Calculations on ordered Sn₀.₀₆₂₅Ge₀.₇₅Si₀.₁₈₇₅ (P3m1, no. 156) with GFN1-xTB (tight binding) yield an atomic volume of 24.3 A^3/atom.

Calculations on Na₂CdGeSeS₃ (Cm, no. 8) with DFT-r2SCAN yield an atomic volume of 22.2 A^3/atom.

With DFT-PBEsol, we obtain for AgBa₂ReO₆ (Fm3̄m, no. 225) an atomic volume of 14.7 A^3/atom.

Calculations on SmIr2Ge2 (I4/mmm) with TM (remark: doubtful: the cell isn't fully relaxed) yield an atomic volume of 17.8 A^3/atom.

With PET-OMat-S (machine-learned potential), we obtain for Ta₃Ru (P4/mmm, no. 123) an atomic volume of 17.1 A^3/atom.

With DFT-HSE06, we obtain for RuPt₂ (C2/m, no. 12) an atomic volume of 14.5 A^3/atom.

With DFT-PBEsol, we obtain for MoP2 (C2/m) an atomic volume of 14.3 A^3/atom.

Calculations on Hf₃VC₄ (Pmmm, no. 47) with DFT-PBEsol yield an atomic volume of 11.4 A^3/atom.

With r2SCAN+D3(BJ)-ATM, we obtain for Ba (Im-3m) (+3% biaxial strain in the (001) plane) an atomic volume of 65.6 A^3/atom. Measurements on unstrained Ba (Im-3m) find a volume of 62.50 Å³/atom (5 K, diffraction).

With DFT-PBEsol, we obtain for CsLiPbF₆ (P312, no. 149) an atomic volume of 19.1 A^3/atom.

With DFT-HSE06, we obtain for Fe₄Pd₆ZnAg (I4/mmm, no. 139) (remark: doubtful: the cell isn't fully relaxed) an atomic volume of 14.8 A^3/atom.

With BLYP, we obtain for LiBSe₂ (I4̄2d, no. 122) (under 1.5 GPa pressure) an atomic volume of 18.3 A^3/atom.

With PET-OMat-S (machine-learned potential), we obtain for MnCoPtAu (Pmmm) (remark: not the ground state) an atomic volume of 14.6 A^3/atom.

Calculations on In4NPSbAs (I-4) with r2SCAN50 yield an atomic volume of 24.2 A^3/atom.

With PET-OMat-S+D3(BJ) (machine-learned potential), we obtain for WN2 (P-6m2) an atomic volume of 9.6 A^3/atom. In experiments on WN2 (R-3m), the volume is 13.18 Å³/atom (diffraction).

Calculations on Rb2InBi (Cmcm) with SG4 yield an atomic volume of 40.4 A^3/atom.

Calculations on ordered CdSe₀.₂₅S₀.₅Te₀.₂₅ (Pm, no. 6) with DFT-r2SCAN yield an atomic volume of 28.5 A^3/atom.

With DFT-PBEsol, we obtain for V₃PtGeSi₃ (P4mm, no. 99) an atomic volume of 13.2 A^3/atom.

Calculations on W2IrNi (P4/mmm) with DFT-HSE06 yield an atomic volume of 13.9 A^3/atom.

Calculations on Ti₅Ta (P1̄, no. 2) with DFT-HSE06 yield an atomic volume of 17.4 A^3/atom.

Calculations on ordered Al₀.₅Ga₀.₅N (P3m1, no. 156) ((3+3) SL) with PET-OMat-S+D3(BJ) (machine-learned potential) yield an atomic volume of 11.0 A^3/atom.

Calculations on ScPdAgZn (F-43m) with WC yield an atomic volume of 16.2 A^3/atom.

Calculations on A15 trivanadium silicide (Pm3̄n, no. 223) (under uniaxial strain of +1.6% in the [111] direction) with MACE-MPA-0 (machine-learned potential) yield an atomic volume of 12.8 A^3/atom. In the lab, unstrained V3Si (Pm-3n) shows a volume of 13.03 Å³/atom (diffraction).

Calculations on MgLiCuSnSe₄ (I4̄, no. 82) with DFT-HSE06 yield an atomic volume of 24.9 A^3/atom.